Computed values

Experiment gives C (diamond, Fd-3m) a Debye temperature of 1840 K (measured at about half the Debye temperature). At the GGA-PBEsol level, C (space group R-3) shows a Debye temperature from elastic constants of 2157 K.
At the GGA-PBE level, Cu3Au-type MnPd3 shows a Debye temperature from elastic constants of 319.5 K.
In the lab, HfO2 (P21/c) shows a Debye temperature of 484 K (polycrystal, from elastic constants, from sonic-resonance elastic moduli). According to r2SCAN meta-GGA, HfO2 (space group Pca21) has a Debye temperature from elastic constants of 500.3 K.
According to GGA-PBE, ordered Ge0.5Si0.5O2 (space group Cmmm) has a Debye temperature from elastic constants of 880.8 K.
According to r2SCAN meta-GGA, Cu3Au-type MnPt3 has a Debye temperature from elastic constants of 315.0 K.
At the PET-OMAD-S (machine-learned potential) level, Ge11Si3 (space group Cm) shows a Debye temperature from elastic constants of 351.1 K.
According to GGA-PBEsol, B11 ZrAg (space group P4/nmm) has a Debye temperature from elastic constants of 310.0 K.
According to PET-MAD-S 1.6 (machine-learned potential), Si8CGe7 (space group C2) has a Debye temperature from elastic constants of 471.3 K.
At the GGA-PBEsol level, BaMgS2 (space group R-3m) shows a Debye temperature from elastic constants of 300.1 K.
According to GGA-PBEsol, CaPbF4 (space group R-3m) has a Debye temperature from elastic constants of 297.2 K.
According to GGA-PBEsol, GaB3Sb4 (space group Amm2) has a Debye temperature from elastic constants of 374.1 K.
According to GGA-PBE, Ga3ScO6 (space group R3) (in the unit cell of Ga3AlO6) has a Debye temperature from elastic constants of 622.0 K.